Computed values

Crystal & Space group & System & Functional & Remark & Result & expt. \\
\hline
Mg$_2$SeTe & R-3m & - & SOGGA11 & - & formation energy -1.19 eV/atom & - \\
MoRu$_3$Al$_2$ & P4/mmm & - & r2SCAN & - & volume 13.7 Å³/atom & - \\
niobium & Fddd & - & PET-MAD-S 1.6 (machine-learned potential) & without LO-TO splitting & highest zone-center phonon frequency 196 cm-1 & - \\
WMn$_2$Si & Fm-3m & - & N12-SX & - & calculated band gap 0.00 eV & - \\
B$_4$N$_2$PAs & R3m & uniaxial [11-20] strain of +0.8% & PBEsol & - & volume 9.2 Å³/atom & - \\
YCuTe$_2$ & P-3m1 & - & HSE06 & - & formation energy -1.06 eV/atom & - \\
MnFe$_2$Rh & I4/mmm & - & PBEsol & doubtful: the run may have ended in a false, metastable or unconverged electronic or spin state & net magnetic moment 0.00 μB/atom & - \\
SbAsN$_6$ & R3 & - & PET-OMAD-S (machine-learned potential) & without LO-TO splitting & highest zone-center phonon frequency 917 cm-1 & - \\
platinum digermanide & Pnnm & - & PBEsol & - & volume 17.4 Å³/atom & volume = 17.39 Å³/atom (diffraction) \\
Pb2SnBr6 & R-3m & - & rVV10 & - & elastic constant C13 14.19 GPa; elastic constant C33 21.78 GPa; elastic constant C44 8.80 GPa; Poisson's ratio (Hill average) 0.321 & - \\
nickel germanide & P2$_1$3 & constrained to the NiSi lattice & PBEsol & - & density of states within about 0.2 eV of the Fermi level 0.343 states/eV per atom & - \\
Sr$_2$Pd$_3$In & R-3m & - & r2SCAN+D3(BJ)-ATM & - & volume 21.6 Å³/atom & - \\